Within DFT (PBE), orthorhombic RuIr3Si8 in Cmmm (remark: doubtful: it includes the strain energy of another functional's geometry) is found to have an enthalpy of formation of -0.4 eV per atom. MgCo4O5 in P3m1 was studied in PBE+U, where its magnetization M equals 0.0 μ_B/atom. Within DFT (PBE), monoclinic YAl3O6 in C2/m (-3.6% (001) biaxial strain) is found to have an electron effective mass m* of 0.42 m_e. tetragonal ordered Sn0.5Si0.5S2 in I-4 was studied in PET-OMat-S (machine-learned potential) (remark: without LO-TO splitting), where its highest optical phonon frequency at Γ equals 510 cm⁻¹. rhombohedral Sc5Al2N7 in R-3m was studied in RPBE (remark: doubtful: it includes the strain energy of another functional's geometry), where its enthalpy of formation equals -1.7 eV per atom. Within GLLB-SC, rhombohedral BeCdSSe in R3m is found to have an electron effective mass m* of 0.22 m_e. Within DFT (PBE), SnSi3Ge4 in P-43m (+2% biaxial strain in the (001) plane) is found to have a mean atomic volume of 25 Å^3/atom. Within SevenNet-l3i5 (machine-learned potential), α-beryllium oxide (+1.5% uniaxial deformation along [0001]) is found to have a mean atomic volume of 7 Å^3/atom. In the lab, unstrained BeO (P63mc) shows a volume of 6.90 Å³/atom (diffraction). cubic barium sulfide (BaS) in Fm-3m (keeping the PbS lattice) was studied in DFT (PBEsol) (remark: without LO-TO splitting), where its highest optical phonon frequency at Γ equals 219 cm⁻¹. In experiments on unstrained BaS (NaCl type, Fm-3m), the zone-centre TO phonon is 158 cm⁻¹. Within rVV10, tetragonal CaSn2ZnO4 in P4mm is found to have an enthalpy of formation of -1.8 eV per atom. Within SCAN, tetragonal titanium aluminide (TiAl) in P4/nmm is found to have a density of states within about 0.2 eV of the Fermi energy of 0.922 states/eV per atom and a ⟨vF⟩ of 2.566 10⁵ m/s. orthorhombic LaNiGa2 in Cmmm (+1.5% (001) biaxial strain) was studied in DFT-LDA, where its lattice parameter a equals 4.221 Å, its b lattice parameter equals 17.51 Å, its cell length c equals 4.100 Å, its crystal density equals 7.388 g cm⁻³, its mean distance to the closest neighbouring atom equals 2.602 Å and its min. Ni–1NN distance equals 2.401 Å. orthorhombic KYCoO3 in Imm2 was studied in DFT (PBEsol), where its mean atomic volume equals 13 Å^3/atom. monoclinic FeCo2Se4 in C2/m was studied in SCAN, where its density of states within about 0.2 eV of the Fermi energy equals 0.398 states/eV per atom, its spin polarization ratio near the Fermi energy equals 13.60 % and its maximum local spin moment equals 2.754 μ_B. rhombohedral ScInO3 in R3c was studied in CHGNet 0.3.0 (machine-learned potential), where its Voigt–Reuss–Hill shear modulus equals 54.33 GPa, its polycrystalline Young's modulus (Hill) equals 144.3 GPa, its elastic modulus C11 equals 229.1 GPa, its elastic modulus C12 equals 119.1 GPa, its elastic modulus C13 equals 100.3 GPa and its elastic modulus C33 equals 177.1 GPa. Within DFT-LDA, orthorhombic Ti2RuIrO8 in Cmm2 (-2% uniaxial deformation along [010]) is found to have a density of states within about 0.4 eV of the Fermi energy of 0.450 states/eV per atom and a maximum local spin moment of 0.001 μ_B. A sheet of HfZrTiSe6 (+0.75% equibiaxial in-plane strain) was studied in DFT (PBEsol), where its conduction band minimum below the vacuum level equals 5.3 eV. Within DFT (PBEsol), hexagonal ordered Ba0.5Sr0.5ZrTe3 in P-6m2 is found to have a crystal density of 5.980 g cm⁻³, a mean distance to the closest neighbouring atom of 3.062 Å, a lattice parameter a of 7.627 Å, a cell length c of 6.466 Å and an average Te-site bond length (2 nearest neighbors) of 2.874 Å. Within DFT (PBE), trigonal Si3H in P-3m1 is found to have a theoretical band-gap energy of 0.9 eV. Within rVV10, orthorhombic GaB2N2P in Amm2 is found to have an electron effective mass m* of 0.41 m_e. Ni4HfZrSi4 in Cmmm was studied in MACE-MPA-0 (machine-learned potential), where its mean atomic volume equals 14 Å^3/atom. orthorhombic lithium orthotantalate (Li3TaO4) in Pmn21 was studied in r2SCAN meta-GGA, where its lattice parameter a equals 6.510 Å, its b lattice parameter equals 5.606 Å, its cell length c equals 4.894 Å, its crystal density equals 4.941 g cm⁻³, its mean distance to the closest neighbouring atom equals 1.892 Å and its min. Li–1NN distance equals 1.949 Å. Within rev-vdW-DF2, monoclinic BaSn3O4 in Cm is found to have an electron effective mass m* of 0.52 m_e. Within PET-OMAD-S (machine-learned potential), LaPt5 in P6/mmm (-1.6% uniaxial strain along [1-100]) is found to have a mean atomic volume of 18 Å^3/atom. As measured, unstrained LaPt5 (P6/mmm) has a volume of 18.42 Å³/atom (diffraction).